Simulation summary

| crystal | symmetry | system | expt. | functional | remark | maximum zone-center phonon frequency (no LO-TO splitting) [1/cm] |
|---|---|---|---|---|---|---|
| In6GaP4As3 | R3m | - | - | PET-OMat-S (machine-learned potential) | without LO-TO splitting | 311 |
| Nb3Ir | Pm-3n | ε_biax = +1% in the (001) plane | - | r²SCAN | without LO-TO splitting | 302 |
| Mg4NiRh | Cmmm | -3% biaxial strain in the (010) plane, other dimensions held | - | HSE | without LO-TO splitting | 340 |
| Sc3Sb2Se | P-3m1 | - | - | PET-OMat-S (machine-learned potential) | without LO-TO splitting | 217 |
| Sc2ZrPdPt2 | C2/c | ε_biax = +1% in the (001) plane | - | SevenNet-0 (machine-learned potential) | without LO-TO splitting | 188 |
| zinc-blende GaAs | F-43m | +6.75% shear strain between [001] and [110] | unstrained GaAs (F-43m): highest zone-centre phonon 267.5 cm⁻¹ (zone-centre TO phonon) | bond-order (force field) | without LO-TO splitting | 307 |
| Ta2NbAsP2 | Amm2 | [001] axis strained uniaxially by -2% | - | GGA-PBEsol | without LO-TO splitting | 379 |
| ZrCoGe2Si2 | R3m | - | - | SevenNet-l3i5 (machine-learned potential) | without LO-TO splitting | 401 |
| lithium bisulfide | Ama2 | using the LiHSe cell parameters | - | DFT-LDA | without LO-TO splitting | 2510 |
| Li2BaTiO4 | I-42m | - | - | GGA-PBEsol | without LO-TO splitting | 713 |
| PbCd2ZnSe4 | Pm | ε_biax = +1.2% in the (001) plane | - | SevenNet-0 (machine-learned potential) | without LO-TO splitting | 177 |
| Rb2AgInF6 | Fm-3m | - | - | DFT-LDA | without LO-TO splitting | 521 |
| Li3Ga | Fm-3m | - | - | r²SCAN | without LO-TO splitting | 387 |
| ordered Sn0.125Si0.875 | Amm2 | - | - | r²SCAN | without LO-TO splitting | 495 |
| Mn5Fe | P-62m | - | - | r²SCAN | without LO-TO splitting | 292 |
| TaMnRu2 | P4/mmm | - | - | HSE | without LO-TO splitting | 272 |
| Heusler TiNi2Al | - | - | - | SOGGA | without LO-TO splitting | 336 |
| MgAgAs-type TiPtGe | - | - | - | GGA-PBEsol | without LO-TO splitting | 247 |
| ordered Ba0.2Ca0.8Te | C2/m | - | - | GGA-PBEsol | without LO-TO splitting | 196 |
| TiSiC2 | P-4m2 | - | - | BEEF-vdW | without LO-TO splitting | 747 |
| Sn2TiTe6 | C2/m | - | - | rVV10 | without LO-TO splitting | 209 |
| WSi5C6 | C222 | - | - | r²SCAN | without LO-TO splitting | 832 |
| La4Pb3GeO4 | I4mm | using the La4SnPb3O4 cell parameters | - | MACE-MPA-0 (machine-learned potential) | without LO-TO splitting | 451 |
| ordered Mg0.2Hg0.8S | R3m | - | - | PET-OMAD-S (machine-learned potential) | without LO-TO splitting | 349 |
| K2TaBiO6 | Fm-3m | - | - | rev-vdW-DF2 | without LO-TO splitting | 811 |
| YNiAuZn | R3m | - | - | HSE | without LO-TO splitting | 201 |
| ramsdellite titanium(IV) oxide | - | - | TiO2 (P42/mnm): highest zone-centre phonon 828 cm⁻¹ (300 K, polarised Raman) | GGA-PBEsol | without LO-TO splitting | 837 |
| MgHfN2 | Pnma | - | - | GGA-PBEsol | without LO-TO splitting | 738 |
| YTiNb2Ge2 | P4mm | - | - | PET-MAD-S 1.6 (machine-learned potential) | without LO-TO splitting | 256 |
| ordered In0.5Ga0.5P0.5Sb0.5 | P3m1 | +6.75% shear, axes [0001] and [1-100] | - | MACE-MPA-0 (machine-learned potential) | without LO-TO splitting | 315 |
| Zr2CSi | P63/mmc | - | - | HSE12 | without LO-TO splitting | 578 |
| VCrB2 | Amm2 | at p = 2.5 GPa | - | HSE12s | without LO-TO splitting | 815 |